{"formula": "Pd3Sn", "sg": "Pmmn", "case": "on the lattice of Ag3Sn", "xc": "PET-OMAD-S (machine-learned potential)", "lowest ω_opt(Γ) (< 0 if imaginary) [cm^-1]": 53.30}
{"formula": "NbMo2", "sg": "P4/mmm", "xc": "DFT-r2SCAN", "remark": "doubtful", "D(E) averaged from about 0.2 eV below to about 0.2 eV above E_F [states/eV per atom]": 0.470}
{"formula": "ordered In0.5Ga0.5P0.25Sb0.75", "sg": "P3m1", "case": "+1.6% uniaxial strain along [0001], other dimensions held", "xc": "DFT-PBEsol", "strain energy E_s [meV/atom]": 2.451, "uniaxial stress σ (positive in tension) [GPa]": 1.644}
{"formula": "Lu2S", "sg": "P4/nmm", "xc": "LAK", "calculated energy band gap [eV]": 0.00}
{"formula": "Cs2RuClBr5", "sg": "I4mm", "xc": "DFT-PBEsol", "magnetic moment [μB per atom]": 0.22}
{"formula": "triclinic CuWO4", "sg": "P-1", "xc": "DFT-r2SCAN", "remark": "not the ground state; without LO-TO splitting", "highest-frequency Γ mode without LO–TO splitting [cm^-1]": 897, "experiment": "highest zone-centre phonon = 906 cm⁻¹ (single crystal, Raman scattering)"}
{"formula": "LiTaIrAl", "sg": "F-43m", "xc": "LDA (VWN)", "effective mass of electrons [mₑ]": 0.32}
{"formula": "SrSnO3", "sg": "R-3", "xc": "DFT-r2SCAN", "calculated energy band gap [eV]": 3.53, "experiment": "SrSnO3 (perovskite, Pnma): optical gap = 4.06 eV"}
{"formula": "CsCl-type RuTi", "xc": "DFT (LDA)", "D(E) averaged from about 0.4 eV below to about 0.4 eV above E_F [states/eV per atom]": 0.298}
{"formula": "Fe3CoNi", "sg": "Cmcm", "xc": "DFT-HSE06", "remark": "doubtful: it relaxed to a cell whose proportions differ from the given one's by over 8%", "D(E) averaged from about 0.4 eV below to about 0.4 eV above E_F [states/eV per atom]": 0.276, "spin polarization near the Fermi level [%]": -20.92, "maximum local spin moment [μ_B]": 3.195, "mixing energy relative to Fe3Co2 and Fe3Ni2 in the Fmmm structure [meV/atom]": 25.50}
{"formula": "NaCs4NBr2", "sg": "R-3m", "xc": "DFT-PBEsol", "V/N [Å^3/atom]": 36.3}
{"formula": "TiIrCdAl", "sg": "F-43m", "xc": "rVV10", "calculated minimum vertical band gap [eV]": 0.883}
{"formula": "TiHfTaGe6", "sg": "P2", "xc": "DFT (LDA)", "calculated energy band gap [eV]": 0.00}
{"formula": "VW3", "sg": "Immm", "xc": "DFT-PBEsol", "energy relative to the Fm-3m phase [meV/atom]": 5.79, "Poisson's ratio (Hill)": 0.306, "polycrystalline longitudinal sound velocity [km s⁻¹]": 5.294, "polycrystalline transverse sound velocity [km s⁻¹]": 2.800, "θ_D from elastic constants [K]": 377.9}
{"formula": "BaNiZnH6", "sg": "P-6m2", "xc": "DFT-HSE06", "incompressibility [GPa]": 56}
{"formula": "K2SrSnTe4", "sg": "I-42m", "case": "-0.75% uniaxial strain along [100]", "xc": "DFT-r2SCAN", "strain energy E_s [meV/atom]": 0.186, "uniaxial stress σ (positive in tension) [GPa]": -0.218}
{"formula": "ZnCdSSe", "sg": "Cm", "case": "at 0.5 GPa", "xc": "DFT-r2SCAN", "static dielectric constant κ": 9.2}
{"formula": "WMo2", "sg": "P-1", "xc": "DFT-r2SCAN", "D(E) averaged from about 0.2 eV below to about 0.2 eV above E_F [states/eV per atom]": 0.514}
{"formula": "Ni3Sn", "sg": "P63/mmc", "case": "+2.4% uniaxial strain along [1-100]", "xc": "r2SCAN+SOC", "D(E) averaged from about 0.2 eV below to about 0.2 eV above E_F [states/eV per atom]": 0.593, "strain energy E_s [meV/atom]": 4.796, "uniaxial stress σ (positive in tension) [GPa]": 4.862}
{"formula": "In3BP4", "sg": "P-4m2", "case": "on the lattice of Ga3BP4", "xc": "DFT-PBEsol", "calculated energy band gap [eV]": 0.00}
{"formula": "D022 TaPt3", "sg": "I4/mmm", "xc": "EAM (force field)", "V/N [Å^3/atom]": 16.0, "experiment": "TaPt3 (Pmmn): volume = 15.39 Å³/atom (diffraction)"}
{"formula": "Sr2CdPSb", "sg": "Cmc21", "xc": "DFT-PBEsol", "remark": "without LO-TO splitting", "highest-frequency Γ mode without LO–TO splitting [cm^-1]": 236}
{"formula": "PbAt2", "sg": "P6_3mc", "xc": "r2SCAN+rVV10", "hole effective mass (harmonic mean over directions) [mₑ]": 0.546}
{"formula": "ZrSi2C3", "sg": "Imm2", "xc": "SevenNet-0 (machine-learned potential)", "lowest ω_opt(Γ) (< 0 if imaginary) [cm^-1]": 163.0}
{"formula": "hexagonal ZnTe", "sg": "P6_3mc", "xc": "PET-MAD-S 1.6 (machine-learned potential)", "average lattice thermal conductivity at 300 K [W/m-K]": 24.71, "κ_L perpendicular to c at 300 K [W/m-K]": 24.67, "c-axis lattice thermal conductivity at 300 K [W/m-K]": 24.80, "isotropic average of the lattice thermal conductivity tensor at 300 K in the absence of isotopic disorder [W/m-K]": 25.80, "experiment": "ZnTe (F-43m): thermal conductivity = 18 W/(m K) (300 K), thermal conductivity = 13.21 W/(m K) (295 K, photopyroelectric diffusivity and effusivity), thermal conductivity = 0.18 W/(cm K), or 18 W/(m K) (300 K, lattice part)"}
{"formula": "BiSeO", "sg": "I4/mmm", "xc": "DFT (LDA)", "C44 [GPa]": 4.14, "Poisson's ratio (Hill)": 0.393}
{"formula": "RuCuP", "sg": "F-43m", "xc": "HSEsol", "calculated energy band gap [eV]": 0.00}
{"formula": "Ta4Mn", "sg": "I4/m", "xc": "DFT-PBEsol", "D(E) averaged from about 0.2 eV below to about 0.2 eV above E_F [states/eV per atom]": 0.837}
{"formula": "Fr2AsOCl5", "sg": "I4mm", "xc": "DFT-PBEsol", "remark": "doubtful", "hole effective mass (harmonic mean over directions) [mₑ]": 7.802}
{"formula": "AgCu2Sn4", "sg": "R-3m", "xc": "DFT-PBEsol", "isotropic shear modulus μ (Hill approximation) [GPa]": 25.32, "E_VRH [GPa]": 68.63, "C11 [GPa]": 109.3, "C12 [GPa]": 68.95, "C13 [GPa]": 57.89, "C33 [GPa]": 123.2}
{"formula": "MoPtGe", "sg": "P2_1/m", "xc": "DFT-r2SCAN", "D(E) averaged from about 0.2 eV below to about 0.2 eV above E_F [states/eV per atom]": 0.613, "isotropic shear modulus μ (Hill approximation) [GPa]": 53.57, "E_VRH [GPa]": 147.8, "Poisson's ratio (Hill)": 0.380, "polycrystalline longitudinal sound velocity [km s⁻¹]": 4.601, "polycrystalline transverse sound velocity [km s⁻¹]": 2.027}
{"formula": "Cd2BeZnS2Se2", "sg": "Pm", "xc": "r2SCAN+D3(BJ)-ATM", "calculated energy band gap [eV]": 2.07}